We ran GGA-PBEsol on rutile HfO2 (P42/mnm) and found that its cell volume per atom is 12.3 Å³ per atom. Experiment gives HfO2 (P21/c) a volume of 11.53 Å³/atom (diffraction). We ran GGA-PBEsol on Zr4SnSiGe2 (Cm) and found that its cell volume per atom is 19.0 Å³ per atom.